Simulation summary

[GGA-PBE] beta-silicon nitride, Ga at the Si position, on 1 of 12 sublattice sites: calculated maximum bandgap in the neighbourhood of the Fermi energy = 4.101 eV, calculated energy of the lowest unoccupied state relative to the highest occupied state = 0.000 eV [expt.: undoped Si3N4 (amorphous): band gap = 5.0 eV (stoichiometric)]
[PBE+D3(BJ)] AlBN2 (Cm, No. 8), Mg at the Al position (site 2 of 3), on 1 of 9 sublattice sites (remark: doubtful): total spin magnetic moment of the cell = 0.499 μB, maximum atom-resolved spin moment = 0.115 μB
[MACE-MPA-0 (machine-learned potential)] rutile-type osmium dioxide: E_form = -1.06 eV/atom [expt.: formation enthalpy = -294.7 kJ/mol (298 K, Kubaschewski thermochemical tables)]
[HSEsol] LiSrTiH6 (F-43m, No. 216): calculated maximum bandgap in the neighbourhood of the Fermi energy = 2.333 eV, calculated energy of the lowest unoccupied state relative to the highest occupied state = 0.000 eV, maximum atom-resolved spin moment = 0.484 μB
[PW91] Mg2SnSiN4(100) slab (I-4, No. 82), 11.8 Å slab: work function Φ = 5.13 eV
[PBE0] Si2GeSn (R3m, No. 160), neutral Sn-on-Ge antisite, 52-atom simulation cell: calculated maximum bandgap in the neighbourhood of the Fermi energy = 1.126 eV, calculated energy of the lowest unoccupied state relative to the highest occupied state = 1.126 eV
[GGA-PBEsol] W3Mo2(110) slab (C2/m, No. 12), 12.6 Å slab: surface energy σ = 3.58 J m⁻²
[GGA-PBE] GeO2 (germanium dioxide) (P6322, No. 182): mass density = 3.184 g/cm^3, mean nearest-neighbour distance = 1.752 angstrom, cell parameter a = 5.210 angstrom, lattice parameter c = 9.286 angstrom, Ge–neighbour distance averaged over the 4 closest atoms = 1.759 angstrom [expt.: GeO2 (α): density = 6.239 g/cm³]
[mBJ] Lu2Si2O7 (lutetium pyrosilicate) (C2/m, No. 12): calculated maximum bandgap in the neighbourhood of the Fermi energy = 7.453 eV, calculated energy of the lowest unoccupied state relative to the highest occupied state = 7.453 eV [expt.: optical gap = 7.15 eV (10 K, exciton peak in synchrotron VUV luminescence excitation)]
[PBEsol+D3(BJ)] Ga3P2As (Imm2, No. 44), neutral Ga-on-As antisite, 30-atom simulation cell: calculated maximum bandgap in the neighbourhood of the Fermi energy = 0.893 eV, calculated energy of the lowest unoccupied state relative to the highest occupied state = 0.000 eV
[r²SCAN] Ti3NbCN3 (R3m, No. 160) (remark: doubtful: it includes the strain energy of another functional's geometry): E_form = -1.59 eV/atom
[SevenNet-l3i5 (machine-learned potential)] Ga5Al2P2As5 (Cm, No. 8), neutral As vacancy (site 4 of 5), 42-site supercell, all Δμ = 0 relative to the elemental phases: E_f = 2.60 eV
[DFT-LDA] TaMn2Al(110) slab (Fm-3m, No. 225), 6.3 Å slab: work function Φ = 4.96 eV
[rev-vdW-DF2] Ni2SbTe2 (P63/mmc, No. 194), neutral Te vacancy, 30-site supercell, all Δμ = 0 relative to the elemental phases: E_f = 1.79 eV
[GGA-PBE] W2MoSi6(001) slab (Fmmm, No. 69), 6.8 Å slab: work function Φ = 4.29 eV
[PET-OMAD-S (machine-learned potential)] B3P2Sb(11-20) slab (P3m1, No. 156), 10.2 Å slab: surface energy σ = 1.35 J m⁻²
[GGA-PBEsol] B6PN5 (P31m, No. 157), neutral interstitial O, 36-site supercell, all Δμ = 0 relative to the elemental phases: E_f = 3.33 eV
[LAK] ZrPtSSe3 (P3m1, No. 156): near-Fermi-level density of states (DOS, window half-width ≈ 0.4 eV) = 0.078 states/eV per atom
[PET-OMAD-S (machine-learned potential)] CdZn5TeS2Se3 (Cm, No. 8): mean atomic volume = 23.0 Å³ per atom
[BLYP] LaScO3 (lanthanum scandate) (R-3c, No. 167) (remark: doubtful: it includes the strain energy of another functional's geometry): E_form = -3.60 eV/atom
[GGA-PBE] TaSi4C5 (P3m1, No. 156), neutral interstitial O, 40-atom simulation cell (remark: doubtful): near-Fermi-level density of states (DOS, window half-width ≈ 0.4 eV) = 0.143 states/eV per atom
[GGA-PBE] TiHfCN (R3m, No. 160): cell parameter a = 3.155 angstrom, lattice parameter c = 15.39 angstrom
[GGA-PBE] WMoN2 (P3m1, No. 156): cell parameter a = 2.938 angstrom, lattice parameter c = 6.358 angstrom, mass density = 10.75 g/cm^3, mean nearest-neighbour distance = 1.994 angstrom, shortest nearest-neighbor distance = 1.986 angstrom
[DFT-LDA] PbSi4Ge5 (Cm, No. 8): near-Fermi-level density of states (DOS, window half-width ≈ 0.4 eV) = 0.128 states/eV per atom
[MACE-MPA-0 (machine-learned potential)] TaSi5Ge6 (P-4m2, No. 115), neutral Si-on-Ge antisite (site 1 of 3), 24-site supercell, all Δμ = 0 relative to the elemental phases: E_f = -0.11 eV
[HSE06@PBE] MgCdZn2O4 (P3m1, No. 156): calculated bandgap energy = 2.03 eV
[GGA-PBEsol] Pd3B (Pnma, No. 62): E_form = -0.29 eV/atom
[r²SCAN] FeTi (Pm-3m, No. 221): mean atomic volume = 12.7 Å³ per atom [expt.: volume = 13.18 Å³/atom (diffraction)]
[GGA-PBEsol] NbSiC2 (P63mc, No. 186), Al at the Si position, on 1 of 8 sublattice sites: cell parameter a = 3.229 angstrom, lattice parameter c = 10.86 angstrom, mean distance between the dopant and its 4 nearest neighbours = 2.028 angstrom, ΔV/V (per-atom volumes) = 0.833 %
[r²SCAN] TiTaSi2(010) slab (P-6m2, No. 187), 8.7 Å slab (remark: doubtful: it includes the strain energy of another functional's geometry): surface energy σ = 1.94 J m⁻²
[GGA-PBE] Hf2SiGeO8 (Immm): E_form = -2.72 eV/atom
[GGA-PBEsol] TiSiC2(11-20) slab (P3m1, No. 156), 8.1 Å slab: calculated bandgap energy = 0.98 eV